| Crystal | Space group | measured | Functional | Lattice constant a [Å] | Lattice constant b [Å] | Lattice constant c [Å] | Cell angle β [degrees] |
|---|---|---|---|---|---|---|---|
| monoclinic Bi2Hg3S2Cl8 | C2/m | a = 12.938, b = 7.383, c = 9.261 Å (on the paper's own axes) | r²SCANh | 13.076 | 7.490 | 9.377 | 116.86 |